At the TM level, LiPd2Au9 (space group P-3m1) shows a volume of 16.3 Å³/atom.

At the DFT-r2SCAN level, WB2 (space group Pmmn, no. 59) shows a volume of 9.5 Å³/atom. Experimentally, WB2 (P6/mmm) has a volume of 8.03 Å³/atom (diffraction).

At the rev-vdW-DF2 level, AuS (space group C2/m) (-2.25% biaxial strain in the (100) plane) shows a volume of 21.6 Å³/atom.

According to DFT-PBEsol, Hf2NbN2 (space group R3m, no. 160) has a volume of 13.1 Å³/atom.

According to DFT-HSE06, Zn2SnO4 (space group Imma) has a volume of 11.7 Å³/atom.

According to DFT-PBEsol, B2S3 (space group Cmc21, no. 36) (+0.5% [100] uniaxial strain) has a volume of 14.0 Å³/atom. Experiment gives unstrained B2S3 (P21/c) a volume of 20.04 Å³/atom (diffraction).

At the r2SCAN+D4 level, CaHOF (space group R3m, no. 160) (ε_biax = -0.8% in the (0001) plane) shows a volume of 13.4 Å³/atom.

According to DFT-PBEsol, CsRb2KS2 (space group P-4m2, no. 115) (+1.2% [100] uniaxial strain) has a volume of 38.0 Å³/atom.

According to r2SCAN+rVV10, CrSe2 (space group P-3m1) has a volume of 20.3 Å³/atom.

According to MS-B86bl, AgSn2 (space group Fm-3m, no. 225) (ε_biax = +0.8% in the (111) plane) has a volume of 25.3 Å³/atom.

At the vdW-DF-cx level, Au3TlTiS4 (space group P-43m, no. 215) shows a volume of 24.2 Å³/atom.

According to revTPSS, MgCdSSe (space group P4/mmm, no. 123) has a volume of 20.6 Å³/atom.

At the r2SCAN+SOC level, CdPdAu6 (space group I4/mmm, no. 139) (at a pressure of 6 GPa) shows a volume of 16.6 Å³/atom.

According to MACE-MPA-0 (machine-learned potential), Al2ZrO5 (space group Cmcm, no. 63) has a volume of 11.6 Å³/atom.

According to PET-MAD-S 1.6 (machine-learned potential), Rb2AgF3 (space group Immm, no. 71) has a volume of 19.4 Å³/atom.

At the DFT-r2SCAN level, YCo2Ge2 (space group I4/mmm) shows a volume of 15.5 Å³/atom.

According to DFT-PBEsol, Cd3Hg2S5 (space group R3m) (-3% uniaxial strain along [0001]) has a volume of 24.7 Å³/atom.

At the rVV10 level, TiNbMoZn (space group P4mm, no. 99) (-3% [001] uniaxial strain) shows a volume of 16.2 Å³/atom.

At the DFT-PBEsol level, ZnGa2SiAs4 (space group I-42m) (+1% biaxial strain in the (100) plane) shows a volume of 22.2 Å³/atom.

According to PET-MAD-S 1.6 (machine-learned potential), ScGa3Al4N8 (space group P3m1) has a volume of 11.3 Å³/atom.

According to DFT-PBEsol, V3Cr5 (space group P4/mmm, no. 123) has a volume of 11.7 Å³/atom.

According to DFT-r2SCAN, Mg3ZnS4 (space group Cmmm, no. 65) has a volume of 17.2 Å³/atom.

According to vdW-DF-cx, Pd3Zn (space group Pmmm, no. 47) has a volume of 14.4 Å³/atom.

According to DFT-HSE06, Cd5MgS4Te2 (space group P3m1, no. 156) has a volume of 28.1 Å³/atom.